DFT results

Calculations on Ta2GaC MAX phase [P63/mmc] (+2% biaxial strain in the (0001) plane, other dimensions held) with BLYP yield a mean density of states in a window of roughly ±0.2 eV centred on E$_F$ of 0.476 states/eV per atom, an E$_{strain}$ of 14.48 meV per atom and a direction-averaged in-plane stress σ$_{ip}$ (positive for tension) of 7.215 GPa. Calculations on LaNiAs$_2$ [P4/nmm] (+2% biaxial strain in the (001) plane) with HSE yield a theoretical band-gap energy of 0.00 eV. Calculations on LiTaO$_3$ (lithium tantalate) [Cmcm] with GW (G₀W₀@PBE) yield a theoretical band-gap energy of 5.74 eV. When LiTaO3 (near-stoichiometric ferroelectric LiTaO3, R3c) is measured, the optical gap is 4.7 eV (UV-visible-NIR absorption). With optB88-vdW, we obtain for Zr$_4$TiAl$_3$ [Fmmm] a net spin moment of 0.10 μB per atom. Calculations on Ga5AlN4P2 [R3] with r²SCAN yield a formation energy from the elements of -0.51 eV/atom. With r²SCAN, we obtain for Ti$_6$C [P$\bar{3}$1m] a compression modulus of 131 GPa. Calculations on Pd$_6$CdSb [P4/mmm] with N12 yield a mean density of states in a window of roughly ±0.2 eV centred on E$_F$ of 0.639 states/eV per atom. With rMS-RPBEl, we obtain for Fe$_4$SiGe$_3$ [Cm] (no spin) a theoretical band-gap energy of 0.00 eV. Calculations on Cu$_2$CdTiTe$_4$ [I$\bar{4}$2m] with HSE yield a theoretical minimum direct energy gap of 1.355 eV. Calculations on TiPd2Ag4 [C2/m] (+1% uniaxial strain along [010]) with BLYP yield a mean density of states in a window of roughly ±0.2 eV centred on E$_F$ of 0.472 states/eV per atom. Calculations on Fe$_2$PtNi$_4$ [Imm2] with r²SCAN yield a mean density of states in a window of roughly ±0.2 eV centred on E$_F$ of 0.821 states/eV per atom, a spin polarization near the Fermi level of -63.23 % and a largest local magnetic moment (spin contribution) of 3.135 μB. With HSE, we obtain for La2Ni3MnSi4 [P-4m2] (on the lattice of La2Ni3MnGe4) (remark: doubtful) a spin polarization near the Fermi level of -6.16 %. Calculations on Ta$_2$TiGe$_3$C$_6$ [P3m1] with PBEsol+SOC yield a theoretical band-gap energy of 0.00 eV. With B3LYP, we obtain for SiS$_2$ (silicon disulfide) [Pa$\bar{3}$] (remark: doubtful: it includes the strain energy of another functional's geometry) an energy relative to the C2/m phase of 363.9 meV per atom. With PET-OMat-S (machine-learned potential), we obtain for MnFe$_2$PtPd$_2$ [P2/m] (remark: not the ground state) a Hill-averaged shear modulus G$_H$ of 71.08 GPa, a modulus of elasticity (Hill average) of 185.2 GPa, a Voigt-Reuss-Hill Poisson ratio ν$_{VRH}$ of 0.303, a longitudinal sound velocity v$_l$ (polycrystalline) of 4.739 km/s, an aggregate shear-wave velocity V$_S$ of 2.521 km/s and a Debye characteristic temperature from elastic data of 346.2 K. Calculations on PbB$_2$Te$_4$ [I422] with TASK (remark: doubtful) yield a CBM effective mass of 0.43 m₀. Calculations on Rb$_2$WClI$_2$Br$_3$ [Fmm2] (+1% uniaxial strain along [100], other dimensions held) with vdW-DF3-opt1 yield a mean density of states in a window of roughly ±0.2 eV centred on E$_F$ of 1.217 states/eV per atom. With r²SCAN, we obtain for RePd5Ge [P4/mmm] (remark: doubtful: the run may have ended in a false, metastable or unconverged electronic or spin state) a mass per unit volume of 12.16 g/cc, an average nearest-neighbor distance ⟨d$_{NN}$⟩ of 2.587 Å, an a of 3.908 Å, a cell parameter along the c axis of 7.075 Å and a Ge-site bond length averaged over the 8 nearest neighbours of 2.518 Å. Calculations on Y$_3$Au$_2$Ag$_3$ [P$\bar{6}$2m] with SevenNet-l3i5 (machine-learned potential) yield a Hill-averaged shear modulus G$_H$ of 25.41 GPa, a modulus of elasticity (Hill average) of 68.43 GPa, a c$_{11}$ of 107.2 GPa, a c$_{12}$ of 62.82 GPa, a c$_{13}$ of 58.63 GPa and a c$_{33}$ of 96.15 GPa. Calculations on Pb$_3$MnBi$_2$O$_9$ [P$\bar{3}$m1] (on the lattice of Ba3MnBi2O9) with HSEsol yield a mean density of states in a window of roughly ±0.4 eV centred on E$_F$ of 0.072 states/eV per atom, a spin polarization near the Fermi level of 9.91 % and a largest local magnetic moment (spin contribution) of 3.076 μB. Calculations on WNbRe$_2$Te$_8$ [Imm2] with r²SCAN+rVV10 yield a cell volume per atom of 26.1 Å³ per atom. With DFT-LDA, we obtain for C$_{14}$H$_{12}$N$_2$Se$_4$ [P$\bar{1}$] (at 2 GPa) a hole conductivity effective mass (directional harmonic mean) of 2.170 m₀. Calculations on Cd$_5$BeS$_5$Te [P3m1] with GGA-PBEsol (remark: without LO-TO splitting) yield a highest optical phonon frequency at Γ of 590 1/cm. With GGA-PBEsol, we obtain for FePd$_3$Ni$_{12}$ [P4/mmm] a net spin moment of 0.73 μB per atom.